Ga2AlAs3 (No. 8), Cm chemical order, 50% hetero-pairs by SevenNet-0 (machine-learned potential) => incompressibility 61 GPa
SnSi4C5 (No. 156) by GGA-PBE => volume 11.6 Å^3/atom
spinel CdAl2O4 (No. 227) by CHGNet 0.3.0 (machine-learned potential) => polycrystalline P-wave velocity 6.941 km/s, polycrystalline shear wave velocity 3.279 km/s, Debye temperature from elastic wave velocities 496.2 K
TaSTe (P-6m2) by LAK => DOS within ~0.2 eV of EF 1.082 states/eV per atom
TiPt2S2Se4, atomically thin sheet, uniaxially strained by -1% along a shortest lattice vector by SCAN => theoretical Eg (direct) 0.875 eV
Pt2GeSi (Pmn21) by LDA => volume 15.4 Å^3/atom
MnTe (P63/mmc) by GGA-PBEsol (remark: not the ground state) => lowest zone-center optical phonon frequency (negative if imaginary) 120.0 cm⁻¹
SnPbSSe (No. 156) by SevenNet-l3i5 (machine-learned potential) => volume 28.7 Å^3/atom
Cu2ZnSnS4 (No. 82), [100]–[001] shear strain: +1.12% by GGA-PBE => average nearest-neighbour interatomic distance 2.344 Å, minimum first-shell distance around Sn 2.467 Å, first-shell Sn bond distance (max.) 2.473 Å
GaAl7P8 (No. 160) by PET-MAD-S 1.6 (machine-learned potential) => enthalpy of formation -0.71 eV per atom
ZrWC (P3m1) by GGA-PBE => DOS within ~0.2 eV of EF 0.519 states/eV per atom, mean Fermi velocity ⟨vF⟩ 2.078 10⁵ m/s
Pr2V9Rh2Pd (No. 63) by GGA-PBE => enthalpy of formation -0.01 eV per atom
B1 ScN, +3% (111) biaxial strain by GGA-PBEsol => strain energy Es 29.26 meV/atom, avg. in-plane stress (+ = tension) 13.16 GPa
TaSbSe5 (No. 107) by WC => DOS within ~0.2 eV of EF 0.466 states/eV per atom
LaMnPO (No. 129), at a pressure of 4 GPa by SCAN => net magnetic moment μ 0.00 μB/atom
Ta3VSe10 (Amm2), at 1 GPa by r²SCAN => volume 31.1 Å^3/atom
Sn2GeSi (No. 115) by GGA-PBEsol => volume 27.7 Å^3/atom
zinc-blende ZnO, -3% (110) biaxial strain by WC (remark: without LO-TO splitting) => highest optical phonon frequency at Γ 419 cm⁻¹; vs expt.: unstrained ZnO (P63mc): highest zone-centre phonon = 551.7 cm⁻¹ (single crystal, 10 K, inelastic neutron scattering)
ZrSiC2 (No. 156) by PET-OMAD-S (machine-learned potential) => incompressibility 162 GPa
RuIrSi2 (No. 4) by GGA-PBEsol => density 11.15 g/cc, average nearest-neighbour interatomic distance 2.450 Å, a 4.697 Å, b 4.700 Å, c-axis lattice parameter 4.716 Å, conventional-cell β 90.16 °
YGaAl4N6 (No. 8), +0.5% (001) biaxial strain by GGA-PBE => volume 12.0 Å^3/atom
Sn2GePb5 (No. 25) by GGA-PBE => volume 38.8 Å^3/atom
TiTaO4 (No. 119), uniaxial [100] strain of -1.5% by GGA-PBE => DOS within ~0.2 eV of EF 0.618 states/eV per atom, spin polarization ratio near the Fermi energy 87.44 %, maximum atom-resolved spin moment 0.667 μ_B, strain energy Es 0.010 meV/atom, stress along the uniaxial loading direction (positive for tension) -1.781 GPa
RuO2 (No. 136) by r2SCAN+rVV10 => DOS within ~0.2 eV of EF 0.506 states/eV per atom
MoTiTe4 (No. 164) by optB88-vdW => theoretical band gap 0.00 eV
MnWO4 (Cmmm), spins ferromagnetic by GGA-PBEsol => DOS within ~0.4 eV of EF 0.365 states/eV per atom, spin polarization ratio near the Fermi energy 24.60 %, maximum atom-resolved spin moment 3.693 μ_B; vs expt.: MnWO4 (P2/c): ordered moment = 4.6 μB (for Mn, at a low temperature, by neutron powder diffraction, on a polycrystal)
PdNiSi (No. 216) by GGA-PBEsol => volume 14.1 Å^3/atom
CoSnSb2 (No. 160) by LDA => volume 27.0 Å^3/atom
rutile VO2 by GGA-PBE => volume 10.0 Å^3/atom; vs expt.: volume = 9.77 Å³/atom (diffraction)
BaZrPb2O7 (Imma) by GGA-PBEsol => a 7.439 Å, b 7.690 Å, c-axis lattice parameter 11.15 Å, density 7.862 g/cc, average nearest-neighbour interatomic distance 2.193 Å
GeSe, atomically thin sheet by GGA-PBE (remark: doubtful) => conduction band minimum below the vacuum level 3.78 eV
Pb2ZrTiO6 (P4/mmm), at 4.5 GPa by GGA-PBEsol => a 4.022 Å, c-axis lattice parameter 7.961 Å, density 8.376 g/cc, average nearest-neighbour interatomic distance 2.124 Å, minimum first-shell distance around O 1.892 Å, first-shell O bond distance (max.) 2.088 Å